{"compound": "Al2 S1 Se1", "space_group": "P6̄m2", "system": "on the lattice of Ga2SeS", "method": "GW (G₀W₀@PBEsol)", "calculated bandgap energy [eV]": 1.93}
{"compound": "S8 V1 W3", "space_group": "Imm2", "method": "GFN1-xTB (tight binding)", "calculated bandgap energy [eV]": 0.00}
{"compound": "C1 Cu4 O6 Si1", "space_group": "C2", "system": "at 2 GPa", "method": "HSE03", "calculated bandgap energy [eV]": 2.74}
{"compound": "CdHgBr4", "space_group": "P-4m2", "system": "+1% biaxial strain in the (001) plane", "method": "hybrid DFT (HSE06)", "calculated bandgap energy [eV]": 2.62}
{"compound": "Al1 La1 N4 Sc2", "space_group": "I4̄m2", "method": "DFT (LDA)", "calculated bandgap energy [eV]": 0.00}
{"compound": "Br1 In1 Li1 P1", "space_group": "R3m", "method": "HSE06@PBE", "calculated bandgap energy [eV]": 1.41}
{"compound": "Fe1 O3 Ti1", "space_group": "R3c", "system": "+1% biaxial strain in the (0001) plane, other dimensions held", "method": "DFT (PBE)", "remark": "doubtful: the gap is so narrow that the bands may be crossed or inverted", "calculated bandgap energy [eV]": 0.11}
{"compound": "SrY2SnO6", "space_group": "R32", "system": "on the lattice of SrBi2SnO6", "method": "HSE06@PBE", "calculated bandgap energy [eV]": 2.75}
{"compound": "Ag1 Al1 Ti2", "space_group": "P4/mmm", "system": "on the lattice of Ti2RuAl", "method": "DFT (PBEsol)", "calculated bandgap energy [eV]": 0.00}
{"compound": "Cd4 K1 P3", "space_group": "R3̄m", "system": "+1.5% biaxial strain in the (0001) plane", "method": "PBEsol+D3(BJ)", "calculated bandgap energy [eV]": 0.00}
{"compound": "Br2 Cu2 S1", "space_group": "Pmmm", "method": "DFT (LDA)", "calculated bandgap energy [eV]": 0.00}
{"compound": "GeSi3O8", "space_group": "C2/m", "method": "PBE0", "calculated bandgap energy [eV]": 6.73}
{"compound": "C2 Hf4 N3 Zr1", "space_group": "Imm2", "method": "DFT (LDA)", "calculated bandgap energy [eV]": 0.00}
{"compound": "Ba2RuTaO6", "space_group": "P4/mmm", "method": "hybrid DFT (HSE06)", "calculated bandgap energy [eV]": 0.00}
{"compound": "Cd3Ga2SnO8", "space_group": "Cm", "system": "+1.2% biaxial strain in the (001) plane", "method": "PBE+D3(BJ)", "calculated bandgap energy [eV]": 0.59}
{"compound": "LuScO3", "space_group": "C2/m", "method": "DFT (PBE)", "calculated bandgap energy [eV]": 4.03}
{"compound": "TaMoN2", "space_group": "C2/m", "system": "-2.4% uniaxial strain along [010], other dimensions held", "method": "DFT (PBE)", "calculated bandgap energy [eV]": 0.00}
{"compound": "O5 Ti1 W1", "space_group": "Pmc2₁", "method": "hybrid DFT (HSE06)", "calculated bandgap energy [eV]": 2.17}
{"compound": "Hf2 La1 Na1 O6", "space_group": "P4/mmm", "system": "at 9 GPa", "method": "PBE0", "calculated bandgap energy [eV]": 5.89}
{"compound": "HgCd3S2Se2", "space_group": "P3m1", "system": "+2% biaxial strain in the (0001) plane", "method": "hybrid DFT (HSE06)", "calculated bandgap energy [eV]": 0.87}
{"compound": "Mo1 S1 Te3 W1", "space_group": "P3m1", "method": "DFT (r2SCAN)", "calculated bandgap energy [eV]": 0.41}
{"compound": "Sn2Ge2SeTe3", "space_group": "Cm", "system": "-0.8% uniaxial strain along [001]", "method": "HSE06@PBE", "remark": "doubtful: the k-points may have missed a band edge, or a crossing of bands", "calculated bandgap energy [eV]": 0.71}
{"compound": "As1 Au1 K2", "space_group": "Cmcm", "system": "+2% biaxial strain in the (001) plane", "method": "GLLB-SC", "calculated bandgap energy [eV]": 2.38}
{"compound": "Mo2 Se3 Te1", "space_group": "P3̄m1", "method": "optB88-vdW", "calculated bandgap energy [eV]": 0.19, "experimental value": "Mo2 Se3 Te1 (alloy, P63/mmc): optical gap 1.42 eV (1 layer, photoluminescence peak)"}
{"compound": "NbReS4", "space_group": "P-6m2", "method": "vdW-DF-cx", "calculated bandgap energy [eV]": 0.00, "experimental value": "NbReS4 (alloy, P-6m2): optical gap 1.03 eV (1 layer, FTIR absorption onset)"}
{"compound": "titania", "space_group": "P4₂/nmc", "system": "on the lattice of ZrO2", "method": "SCAN", "calculated bandgap energy [eV]": 2.01, "experimental value": "unstrained TiO2 (anatase, I41/amd): band gap 3.2 eV"}
{"compound": "Ge1 N8 Si4 Sn1", "space_group": "P1", "system": "+2.4% uniaxial strain along [100]", "method": "HSE06@PBE", "calculated bandgap energy [eV]": 4.12}
{"compound": "manganese phosphorus triselenide", "space_group": "R3̄", "system": "at 2 GPa", "method": "hybrid DFT (HSE06)", "calculated bandgap energy [eV]": 2.01, "experimental value": "MnPSe3 (R-3) at ambient pressure: band gap 2.5 eV"}
{"compound": "F1 K1 Nb4 O5", "space_group": "P4/mmm", "system": "+3.6% shear strain between [100] and [001]", "method": "DFT (r2SCAN)", "calculated bandgap energy [eV]": 0.00}
{"compound": "SnNiPF", "space_group": "P4/mmm", "method": "hybrid DFT (HSE06)", "calculated bandgap energy [eV]": 0.00}
{"compound": "indium monoselenide", "system": "2D sheet", "method": "HSE06@PBE", "calculated bandgap energy [eV]": 2.41}
{"compound": "Cs2 Mn1 S2", "space_group": "Ibam", "method": "DFT (PBEsol)", "calculated bandgap energy [eV]": 0.76}